Simulation summary

rock-salt PbTe by optB88-vdW => calculated E_gap 0.84 eV [experimental value: band gap 0.3 eV (approximate)]
MoWTe4, sheet by GGA-PBE => E_vac − EF 4.50 eV
Ni6BSi2 (space group P-62m), +1% (0001) biaxial strain by GGA-PBE => mean atomic volume 10.4 Å3/atom [experimental value: unstrained Ni6BSi2 (P-62m): volume 10.38 Å³/atom (diffraction)]
Fe5B2P (space group I4/mcm), biaxially strained by +4.5% in the (001) plane, cell otherwise fixed by rev-vdW-DF2 => electronic density of states near the Fermi level (within about 0.4 eV) 0.944 states/eV per atom, spin polarization P close to the Fermi level -44.09 %, largest atomic spin magnetic moment 2.170 μ_B [experimental value: unstrained Fe5B2P (tetragonal, I4/mcm): ordered moment 1.73 μB (for Fe, magnetization)]
Sc2Se2Te, sheet by r²SCAN => effective mass of electrons 0.80 m0
Cr2CO (space group P-6m2) by GGA-PBE (remark: doubtful) => mean atomic volume 8.5 Å3/atom
Ti2N2O (space group Cmc21) by GGA-PBE (remark: doubtful: it includes the strain energy of another functional's geometry) => ΔHf -1.80 eV atom⁻¹
Cd6S3Se2Te (space group Cm), uniaxially strained by -1.5% along [001] by GGA-PBEsol => first-shell Se bond distance (max.) 2.652 Å, mean lateral strain ε_lat 0.573 %
Ti2ZrN3 (space group P-3m1), uniaxially strained by -0.75% along [0001] by rev-vdW-DF2 => mean atomic volume 10.4 Å3/atom
defect chalcopyrite Ga2CdTe4 by MACE-MPA-0 (machine-learned potential) => mean atomic volume 33.8 Å3/atom [experimental value: volume 31.32 Å³/atom (diffraction)]
NiLa2O4 (space group I4/mmm) by LDA => magnetic moment 0.06 μ_B/atom
Ti2RuAl3 (space group I-4m2) by GGA-PBEsol => electronic density of states near the Fermi level (within about 0.4 eV) 0.544 states/eV per atom